PBE predicts that GaAlN2 (P3m1) (remark: doubtful: it includes the strain energy of another functional's geometry) has a formation energy of -0.82 eV per atom.

SevenNet-l3i5 (machine-learned potential) gives BaTiSe3 (Amm2) (remark: without LO-TO splitting) a highest zone-center phonon of 240 cm⁻¹.

PBE gives KLaSn2O6 (P4/mmm) a calculated band gap of 1.30 eV.

MACE-MPA-0 (machine-learned potential) predicts that BaPbZrHfO6 (Pmmm) has a volume of 14.9 Å³ per atom.

Experiment gives unstrained Ti2N (P42/mnm) a volume of 12.37 Å³/atom (diffraction). PBE predicts that anti-rutile Ti2N (+0.5% biaxial strain in the (001) plane) has a volume of 12.5 Å³ per atom.

PBE0 predicts that HgPbSe2 (P3m1) has a calculated smallest direct gap of 2.010 eV.

r2SCAN predicts that W3MoO12 (Cm) (+2.4% uniaxial strain along [100], other dimensions held) has a mean distance to the nearest neighbour of 1.788 Å, a shortest distance from Mo to its first shell of neighbours of 1.735 Å and a longest distance from Mo to its first shell of neighbours of 1.777 Å.

PBE gives CuCd3Zn2O6 (P3m1) a formation energy of -0.99 eV per atom.

PBEsol predicts that Eu2CdZn (P4/mmm) (remark: doubtful) has a density of states within about 0.2 eV of the Fermi level of 1.433 states/eV per atom, a mean Fermi velocity of 2.049 10⁵ m/s and a spin polarisation near the Fermi level of 65.08 %.

PBE gives Co4B3 (C2/c) (-1.5% biaxial strain in the (100) plane) a longest distance from B to its first shell of neighbours of 2.297 Å and a strain normal to the (100) plane of 1.187 %.

Experimentally, RbTaO3 (C2/m) has a volume of 16.53 Å³/atom (diffraction). PBEsol gives monoclinic RbTaO3 a volume of 16.5 Å³ per atom.

Measurements on unstrained Ag2O (Pn-3m) find a highest zone-centre phonon of 540 cm⁻¹ (powder, 300 K, far-infrared absorption). LDA gives cubic Ag2O (Pn-3m) (+1.6% biaxial strain in the (001) plane) (remark: without LO-TO splitting) a highest zone-center phonon of 604 cm⁻¹.

PBEsol predicts that Si6C5Ge (Cm) (-4.5% biaxial strain in the (010) plane, other dimensions held) has a density of states within about 0.4 eV of the Fermi level of 0.086 states/eV per atom and a mean in-plane stress, positive in tension of -25.01 GPa.

HSE03 gives Al3PAsSb (Imm2) a calculated band gap of 1.64 eV.

r2SCAN gives NiAg2Al5 (Pmm2) (remark: doubtful: it includes the strain energy of another functional's geometry) a formation energy of -0.07 eV per atom.

r2SCAN gives MgZn6O7 (C2/m) (-2.4% uniaxial strain along [010]) (remark: doubtful) a hole mass (harmonic mean over directions) of 0.879 m_e.

PBEsol predicts that Pb2ZrSnO6 (I4/m) (at 8 GPa) has a change in volume of -4.354 %.

PBE predicts that Li2CoNiO4 (P-3m1) has a magnetic moment of 0.13 μB per atom.

PBE gives CdIn2Se2Te2 (C2) (-1.5% uniaxial strain along [100]) a longest distance from Te to its first shell of neighbours of 2.854 Å and a mean transverse strain of 0.395 %.

r2SCAN gives AlVAs2Br2 (I-4m2) (remark: doubtful) a density of states within about 0.2 eV of the Fermi level of 0.934 states/eV per atom.

LDA predicts that a two-dimensional crystal of MnSb2Se2Te2 has a largest spin moment on one atom of 4.179 μB.

PBEsol gives LuTiAl2O6 (P4/mmm) (on the lattice of LuYAl2O6) a magnetic moment of 0.10 μB per atom.

PBEsol gives Li2SbNbO6 (R-3) a lattice constant a of 5.151 Å, a lattice constant c of 13.75 Å, a density of 5.115 g/cm³ and a mean distance to the nearest neighbour of 1.969 Å.

PBE predicts that PrTiO2S (P4/mmm) (remark: not the ground state) has a lattice constant a of 3.970 Å, a lattice constant c of 4.809 Å, a density of 5.540 g/cm³ and a mean distance to the nearest neighbour of 2.233 Å.